Simulation summary

## AlScN2 (No. 31)
PET-OMAD-S (machine-learned potential) results
average volume per atom: 11.6 Å³ per atom

## Si3C2Ge(100) (No. 119), t_film = 9.8 Å
r2SCAN results
remark: doubtful: it includes the strain energy of another functional's geometry
surface energy per unit area: 1.17 J/m^2

## Al4PAs3 (No. 6)
PBEsol results
polycrystalline longitudinal sound velocity: 6.152 km s⁻¹
S-wave velocity of the polycrystalline material: 3.417 km s⁻¹
Debye temperature derived from elastic moduli: 403.1 K

## PbAu2Ca2(100) (No. 127), t_film = 4.0 Å
LDA results
workfunction: 3.28 eV

## Al2Ga2SiO8(001) (No. 12), t_film = 14.9 Å
PBE0 results
electron affinity χ: 3.89 eV

## HfZrO4 (No. 11)
PBEsol results
calculated E_g: 4.41 eV

## SnSi2Ge3 (P3m1), (11-20) surface, 6.1 Å film, hydrogen-capped
PBEsol results
slab thickness between the outermost non-H nuclei: 4.322 angstrom
minimum interatomic distance excluding H atoms: 2.392 angstrom

## Mg2SSe (R3m), (11-20) surface, 6.1 Å film
PBE results
ionization potential: 6.14 eV

## NbTiB2 (No. 38), Mo on the Nb site, 1 out of 7
LDA results
remark: doubtful: it includes the strain energy of another functional's geometry
energy of substitution: -0.04 eV

## BaPI(010) (No. 9), t_film = 10.2 Å
r2SCAN results
remark: doubtful: the cells may differ in a second way, such as a distortion that only some of them made, so their differences needn't come from the stated change
workfunction: 4.22 eV

## gamma-CuTi (No. 129)
LDA results
average volume per atom: 13.3 Å³ per atom
experiment: volume = 14.22 Å³/atom (diffraction)

## aurous bromide (AuBr), Se on the Br site in a sheet, 1 out of 18
HSE06 results
electron affinity χ: 5.26 eV